Simulation summary

RhAlCl₆ (C2) / vdW-DF3-opt2 (remark: doubtful: it includes the strain energy of another functional's geometry) / formation energy per atom -1.30 eV/atom
V₂MoRu (P4/mmm) / RPA@r²SCAN / formation energy per atom -0.29 eV/atom
Hg3ZnSeTe3 (Cm) / SOGGA / cell volume per atom 30.9 Å^3/atom
KN₃ (R3̄m) / PBEsol / lowest Γ-point phonon frequency excluding acoustic modes (imaginary reported as negative) 127.6 cm⁻¹ / relative permittivity εr (electronic contribution, averaged over directions) 2.238 / orientationally averaged refractive index in the long-wavelength limit 1.496 / birefringence (ne − no) 0.386 [experiment: KN3 (I4/mcm): electronic permittivity = 2.3, size of the birefringence = 0.14 (at 589 nm, approximate value)]
Nb₅Cu (P4/mmm) / HSE12s / density of states N(E) averaged over approximately EF ± 0.2 eV 0.891 states/eV per atom
SrRhGa (P4/nmm), (001) biaxial strain, ε∥ = +1.5%, ε⊥ = 0 / LDA / density of states N(E) averaged over approximately EF ± 0.2 eV 0.274 states/eV per atom / energy difference ΔE with respect to the unstrained lattice 5.048 meV atom⁻¹ / mean in-plane stress (negative in compression) 2.363 GPa
ordered InPSTe₀.₅Se₂.₅ (P1) / PET-OMAD-S+D3(BJ) (machine-learned potential) / formation energy per atom -0.22 eV/atom
GaAl4BP6 (Cm) / PET-MAD-S 1.6 (machine-learned potential) / GH 55.20 GPa / Hill-averaged Young's modulus 137.3 GPa / isotropic Poisson ratio (VRH) 0.244 / Vickers hardness (empirical model) 8.334 GPa / polycrystalline longitudinal sound velocity 7.725 km/s / transverse sound velocity vt of the polycrystalline aggregate 4.498 km/s
LaIrSiP (P4/nmm) / PBEsol / density of states N(E) averaged over approximately EF ± 0.2 eV 0.364 states/eV per atom / GH 66.51 GPa / Hill-averaged Young's modulus 168.2 GPa / elastic constant C11 234.1 GPa / elastic constant C12 110.9 GPa / elastic constant C13 49.66 GPa
ZnCrO₃ (R3̄) / PBEsol+SOC / net magnetization 0.40 μB/atom
CaZnOS (P6₃mc), -1.5% axial strain in the [112̄0] direction / SCAN+rVV10 / computed electronic band gap 3.34 eV [experiment: unstrained CaZnOS (P63mc): band gap = 3.7 eV (experimental value quoted from Sambrook et al. 2007)]
Sc2SeS (R-3m) / PET-OMat-S (machine-learned potential) (remark: without LO-TO splitting) / ω_max(Γ) 337 cm⁻¹
Rh₂ZnAl (Fm3̄m), -1% axial strain in the [001] direction / PBEsol (remark: without LO-TO splitting) / ω_max(Γ) 309 cm⁻¹
LiHgBiF₆ (P3), +1% axial strain in the [0001] direction / PBEsol (remark: doubtful: two programs disagree under PBEsol) / static dielectric constant 31.8
CoNiW₂Sb₄ (P3̄m1) / PBEsol / lowest Γ-point phonon frequency excluding acoustic modes (imaginary reported as negative) 81.91 cm⁻¹
SrGa₂Se₂Te₂ (Cccm) / LDA / formation energy per atom -0.88 eV/atom
Mg₂ZnO₃ (P6̄m2), +1% equibiaxial strain in (0001) / G0W0+BSE / refractive index at λ = 589 nm from the Bethe–Salpeter equation 1.846
SrGaAlS₄ (P4/nbm) / HSE06 / cell volume per atom 23.9 Å^3/atom
VRuCoSi3 (R3m), +2% biaxial strain in the (0001) plane / HISS / density of states N(E) averaged over approximately EF ± 0.2 eV 0.338 states/eV per atom / energy difference ΔE with respect to the unstrained lattice 11.67 meV atom⁻¹ / mean in-plane stress (negative in compression) 6.706 GPa
cubic ThO₂, -2.25% strain along the [111] axis, no transverse cell relaxation / r2SCAN / mean nearest-neighbour (NN) spacing 2.380 Å / min. Th–1NN distance 2.380 Å / longest Th bond length in the first coordination shell 2.417 Å
ordered GaP₀.₂Sb₀.₈ (Imm2), with the lattice vectors of In₅PSb₄ / r2SCAN / mean nearest-neighbour (NN) spacing 2.710 Å / mean Ga-site bond distance (CN = 4) 2.784 Å
KCaAs (P4/nmm), with the lattice vectors of KCaP / r2SCAN / mean nearest-neighbour (NN) spacing 3.011 Å / mean As-site bond distance (CN = 5) 2.972 Å
Pt₃Zn₂Sb (P3̄m1) / PBEsol / cell volume per atom 16.0 Å^3/atom
CsCl-type RuSi (Pm-3m), -3.6% uniaxial strain along [111], other dimensions held / TASK / density of states N(E) averaged over approximately EF ± 0.2 eV 0.067 states/eV per atom